Simulation summary

revTPSS gives GaSb a calculated bandgap of 0.21 eV. In the lab, it shows a band gap of 0.68 eV (zinc-blende, direct).
r2SCAN predicts that HgO in No. 186 (remark: doubtful: it relaxed to a cell whose proportions differ from the given one's by over 8%) has a calculated bandgap of 0.00 eV. In the lab, HgO (Pnma) shows a band gap of 1.9 eV (powder).
LDA gives CdGeSb2Se5 in No. 156 (under biaxial strain of +0.5% in the (0001) plane) (remark: doubtful: the gap is so narrow that the bands may be crossed or inverted) a calculated bandgap of 0.14 eV.
PBE gives Ga2AlAs3 in Imm2 a calculated bandgap of 0.67 eV.
rSCAN predicts that WSTe in No. 164 has a calculated bandgap of 0.31 eV.
HSEsol gives cubic double perovskite Sr2MgWO6 a calculated bandgap of 4.17 eV. In experiments on Sr2MgWO6 (I4/m), the band gap is 3.6 eV (powder, diffuse reflectance).
vdW-DF2 predicts that InYAl2N4 in Cm has a calculated bandgap of 1.34 eV.
HSE06@PBE gives ordered In0.5Ga0.5N in No. 160 (at 1 GPa) a calculated bandgap of 1.20 eV. In the lab, In0.5Ga0.5N (alloy, wurtzite, P63mc) shows a band gap of 1.75 eV (film, 295 K, optical absorption).
PBE gives C14 NbFe2 (sheared by +1.5% between the [0001] and [1-100] axes) a calculated bandgap of 0.00 eV.
PBEsol predicts that ordered Hf0.5Ti0.5Ge in No. 38 (sheared by +4.5% between the [001] and [100] axes) has a calculated bandgap of 0.00 eV.
r2SCAN predicts that ordered Al0.25In0.75P in No. 215 (same cell size and shape as AlIn3As4) has a calculated bandgap of 0.79 eV. When Al0.25In0.75P (alloy, P63mc) is measured, the band gap is 2.05 eV (nanostructure, 300 K, cathodoluminescence).
WC gives ordered Sn0.2Si0.8C in No. 156 (at 6 GPa) a calculated bandgap of 0.49 eV.
LDA gives HgMgS2 in P3m1 a calculated bandgap of 0.63 eV.
RPBE predicts that Sn3Zn2CdS3Se3 in No. 157 has a calculated bandgap of 0.70 eV.
HSE06 gives ScAlO3 in No. 155 (under biaxial strain of -1.5% in the (10-10) plane) (remark: doubtful: the step to a band edge, which was taken from another method's bands, may not hold here) a calculated bandgap of 6.24 eV.
optB86b-vdW gives ordered In0.5Ga0.5As in No. 39 (uniaxial strain ε = -1.5% along [001]) a calculated bandgap of 0.00 eV. Measurements on In0.5Ga0.5As (alloy, F-43m) find a band gap of 0.72 eV (polycrystal, 300 K, direct, n = 5e16 to 2.5e18 cm-3, photoconductivity).